DFT results

DFT-PBE run on monoclinic ordered Sc0.25Ga0.25Al0.5N in Pm, #6, +1.6% biaxial strain in the (001) plane finished: lowest optical phonon at the zone centre (negative if imaginary) = 156.1 cm⁻¹, mean electronic relative permittivity = 5.608, long-wavelength refractive index (mean over directions) = 2.368
PET-OMAD-S (machine-learned potential) run on rhombohedral ZrSi6C5Ge2 in R3m, #160 finished: lowest optical phonon at the zone centre (negative if imaginary) = 11.81 cm⁻¹
PET-OMat-S (machine-learned potential) run on orthorhombic zirconium palladium silicide (ZrPdSi2) in Pmn2_1, #31 finished: lowest optical phonon at the zone centre (negative if imaginary) = 95.67 cm⁻¹
DFT (r2SCAN) run on rhombohedral ordered K3Ta0.5Nb0.5Se4 in R3, #146 finished: calculated smallest direct gap = 2.177 eV
LDA (VWN) run on TiSSe in P-3m1 finished: density of states within about 0.2 eV of the Fermi level = 0.288 states/eV per atom
DFT-PBE run on Hf3ZrO8 in Amm2, +1.6% biaxial strain in the (001) plane (remark: doubtful) finished: energy relative to the unstrained cell = 9.375 meV/atom
AM05 run on rock-salt YSb finished: volume = 28.7 Å³/atom; vs measured: volume 29.28 Å³/atom (diffraction)
DFT-PBEsol run on CoNiSi4 in P4/mmm, -4.5% biaxial strain in the (001) plane finished: density of states within about 0.2 eV of the Fermi level = 0.172 states/eV per atom, energy relative to the unstrained cell = 37.55 meV/atom, mean in-plane stress, positive in tension = -10.96 GPa
LAK run on cubic GeZrO3 in Pm-3m, #221, on the lattice of SnZrO3 finished: shear modulus (Hill average) = 66.33 GPa, Young's modulus (Hill average) = 172.5 GPa, elastic constant C11 = 273.4 GPa, elastic constant C12 = 78.82 GPa, elastic constant C44 = 51.10 GPa
DFT-PBEsol run on orthorhombic Ag3Cu3Sn2 intermetallic in Pmm2, #25 finished: formation energy = 0.02 eV/atom
DFT-PBE run on monoclinic iron nickel boride (FeNi2B3) in C2/m, #12, +2.25% shear strain between [100] and [010] finished: mean distance to the nearest neighbour = 1.955 Å, shortest distance from Fe to its first shell of neighbours = 2.111 Å, longest distance from Fe to its first shell of neighbours = 2.158 Å
HSE06@PBE run on triclinic ordered BeZn0.5Cd1.5O3 in P1, #1 finished: calculated smallest direct gap = 2.211 eV